According to PBEsol, the (100) facet of CdHgTe2 (Pmn21) (6.9 Å thick film) has a CBM depth below vacuum of 3.88 eV. According to PBE+D3(BJ), a sheet of 2H-SnS2 (P-3m1) (3 layers) has a CBM depth below vacuum of 5.25 eV. When SnS2 (P-3m1) is measured, the electron affinity is 4.24 eV. According to PBE, the (11-20) facet of AgGaO2 (silver gallium oxide) (P3m1) (6.4 Å thick film) (remark: doubtful: the cells may differ in a second way, such as a distortion that only some of them made, so their differences needn't come from the stated change) has a CBM depth below vacuum of 5.41 eV. At the PBE0@PBE level, the (11-20) facet of CdHgBe2S4 (P3m1) (5.6 Å thick film) shows a CBM depth below vacuum of 3.25 eV. According to r2SCAN, the (101) facet of Bi2O2Se (bismuth oxyselenide) (I4/mmm) (11.2 Å thick film) has a CBM depth below vacuum of 3.10 eV. According to PBE+D3, the (110) facet of MgCdSe2 (I-42d) (12.7 Å thick film) has a CBM depth below vacuum of 4.07 eV. At the HSE06 level, the (11-20) facet of BeZnO2 (P3m1) (7.4 Å thick film) shows a CBM depth below vacuum of 3.02 eV. At the PBE level, the (110) surface of zinc-blende InSb (F-43m) (7.0 Å film) shows a CBM depth below vacuum of 4.27 eV. Experiment gives the (110) surface of InSb (F-43m) an electron affinity of 4.59 eV (single crystal, (110) face, photoelectric threshold minus gap). At the HSE06@PBE level, the (100) facet of BCT-zinc oxide (5.5 Å thick film) shows a CBM depth below vacuum of 3.59 eV. Measurements on ZnO (wurtzite, P63mc) find an electron affinity of 4.35 eV. At the PBEsol level, the (100) facet of LiAlBr4 (lithium tetrabromoaluminate) (Cmmm) (16.8 Å thick film) shows a CBM depth below vacuum of 5.37 eV. According to PBE+D3(BJ), a sheet of Sb2Se2Te (R3m) (1 layer) (remark: doubtful) has a CBM depth below vacuum of 4.67 eV. At the LDA level, a 2D form of alpha-germanium selenide (2L) shows a CBM depth below vacuum of 3.74 eV. Measurements on GeSe (Pnma) find an electron affinity of 4.27 eV (ionisation energy less the band gap). According to PBE, the (100) facet of GeSiO4 (P21) (13.2 Å thick film) has a CBM depth below vacuum of 5.87 eV. According to r²SCAN+D3(BJ)-ATM, the (110) facet of antifluorite dipotassium oxide (Fm-3m) (9.0 Å thick film) has a CBM depth below vacuum of 1.06 eV. At the LDA level, the (010) surface of CsGaSe3 (P21/c) (19.2 Å film) shows a CBM depth below vacuum of 2.84 eV. At the PBE level, the (11-20) surface of Ga3As2Sb (P3m1) (8.2 Å film) shows a CBM depth below vacuum of 3.92 eV.